PBEsol predicts that Pb2ZrTiO6 (Pmm2) ((001) in-plane biaxial strain of +1%) has a calculated smallest direct gap of 2.315 eV. HSE06@PBE predicts that Li6NCl3 (I4/m) has a calculated smallest direct gap of 3.752 eV. PBE predicts that MgZnSe2 (P3m1) (+2.25% uniaxial strain along [0001], other dimensions held) has a calculated smallest direct gap of 1.468 eV. GW (G₀W₀@LDA) gives cubic BaZrO3 (+2.4% uniaxial deformation along [111]) a calculated smallest direct gap of 4.991 eV. When unstrained BaZrO3 (cubic perovskite, Pm-3m) is measured, the smallest direct gap is 4.89 eV (UV-visible transmittance). GW (G₀W₀@PBE) predicts that Si3Ge2Sn (P3m1) ((0001) in-plane biaxial strain of +1%) has a calculated smallest direct gap of 0.508 eV. PBE0@PBE predicts that HfGeSi4N8 (I-4) ((001) in-plane biaxial strain of -4.5%) has a calculated smallest direct gap of 4.671 eV. PBE predicts that 24R-SiC (R3m) ([1-100], [0001] shear strain component = +4.5%) has a calculated smallest direct gap of 2.662 eV. When unstrained SiC (3C, F-43m) is measured, the smallest direct gap is 6.0 eV (298 K). HSEsol predicts that In3BN4 (P3m1) has a calculated smallest direct gap of 0.963 eV. HSE06 predicts that SnBiSbSe4 (R3m) has a calculated smallest direct gap of 0.448 eV. LAK predicts that layered hexagonal AlN (P6_3/mmc) (at p = 10 GPa) has a calculated smallest direct gap of 4.856 eV. Experimentally, AlN (F-43m) has a smallest direct gap of 5.93 eV (film, spectroscopic ellipsometry). HSE06 predicts that GeBiSbS4 (R3m) has a calculated smallest direct gap of 0.376 eV. PBE0@PBE gives RbO4Cl (F-43m) ((001) biaxial strain, ε∥ = +2.4%, ε⊥ = 0) a calculated smallest direct gap of 7.675 eV. HSE06 gives a two-dimensional structure of GeS2 a calculated smallest direct gap of 2.777 eV. GW (G₀W₀@PBE) gives Li2TaNbO6 (P4/m) (at 8 GPa) a calculated smallest direct gap of 3.398 eV. HSE06@PBE predicts that KNaMgF4 (I4mm) has a calculated smallest direct gap of 8.537 eV. AM05 gives GaInO3 (R32) a calculated smallest direct gap of 1.815 eV. In experiments on GaInO3 (β-Ga2O3 type, C2/m), the band gap is 3.3 eV (approximate).